Simulation summary

[DFT (r2SCAN)] monoclinic Nb16Ca6LiO32 (P2): magnetization M = 0.00 μB/atom
[DFT-LDA] hexagonal BePt3Pd3Sb2 (P-62m): shear elastic modulus = 52 GPa, Young's modulus = 144 GPa
[DFT (r2SCAN)] rhombohedral Be3Co2 (R-3m) (remark: the magnetic order is undecided): max. atomic moment = 1.21 Bohr magnetons, μ_0M = 0.00 T, absolute value of the spin polarization at E_F = 0.00 %, lowest energy among non-FM spin configurations, referenced to FM = -1 meV per magnetic atom
[the study of a defect (r2SCAN, against HSE06's band edges)] X1-Lu2SiO5, Cu_i: formation energy of the defect with the Fermi level at mid-gap, under growth conditions that favour it = 2.81 eV, E_f(Cu_i) at E_F = E_VBM + E_g/2 with μ_Cu at its elemental value = 2.81 eV
[DFT (r2SCAN)] orthorhombic Zr5Si2SbO (Cmcm): ΔH_f = -1.33 eV atom⁻¹
[DFT (r2SCAN)] TaW5TcO21 (P1): magnetization M = 0.00 μB/atom
[hybrid DFT (HSE06)] cubic Sc2ZnSe4 (Fd-3m): calculated direct band gap = 1.01 eV, calculated band gap with SOC = 0.85 eV [experiment: band gap 1.33 eV (powder, band-to-band photoluminescence peak), band gap 1.35 eV (powder, diffuse reflectance)]
[r2SCAN+rVV10] monoclinic Bi12Te17 (C2/m): density = 6.19 g/cm^3, formation energy with respect to competing phases = 72 meV/atom, cohesive energy of the solid = 2.72 eV atom⁻¹
[DD-r2SCANH with spin-orbit coupling] InCrNbO7 (Pca21): offset of the lowest direct gap above the band gap computed with DD-r²SCANH = 0.00 eV
[r2SCAN+U] tetragonal Ti9GeO20 (I-4): calculated VBM–CBM gap = 2.85 eV
[DFT (r2SCAN)] orthorhombic Ga8Pd3Y3 (Immm), (123)-oriented surface: work function = 4.14 eV
[DD-RSH-CAM with spin-orbit coupling] orthorhombic In2MgSe4 (Imma): calculated VBM–CBM gap = 1.16 eV
[HSEsol] InS (I4/mcm): ΔH_f = -0.51 eV atom⁻¹ [experiment: InS (Pnnm): formation enthalpy -33 kcal/mol, or -0.716 eV/atom (298 K)]
[hybrid DFT (HSE06)] Ir3Si7 (Im-3m): calculated direct band gap = 1.00 eV
[r2SCAN+U] cubic AlSc3Co2O8 (P4332): B_0 = 174 GPa
[r2SCAN+rVV10] Na12(CN2)5 (C2/m): volume per atom = 14.3 Å3/atom
[DFT (r2SCAN)] Mg8Si7PoF48 (R-3), (01-12) surface (remark: perhaps lowered by a distortion): surface energy = 0.76 J/m²
[r2SCAN+rVV10, without spin-orbit coupling, at 300 K] Ga2S3 (I-4): conduction-band density of states effective mass = 0.30 m_0, valence-band DOS effective mass = 14.72 m_0
[r2SCAN+U] Zn4Fe2O7 (P21/m): max. atomic moment = 3.71 Bohr magnetons, μ_0M = 0.00 T, lowest energy among non-FM spin configurations, referenced to FM = -195 meV per magnetic atom
[DFT (r2SCAN)] MnGa6 (P21/m): volume per atom = 17.5 Å3/atom
[hybrid DFT (HSE06)] monoclinic In7GdTeSe19 (P21): calculated VBM–CBM gap = 1.74 eV
[hybrid DFT (HSE06)] trigonal SnO2 (P321): calculated direct band gap = 2.88 eV [experiment: SnO2 (P42/mnm): band gap 3.6 eV (300 K, optical)]
[DFT (r2SCAN)] cubic Mo2Rb6O9 (Fm-3m): magnetization M = 0.00 μB/atom
[DFT (r2SCAN)] tetragonal Sr11NaB4N12 (P4/mmm): volume per atom = 17.4 Å3/atom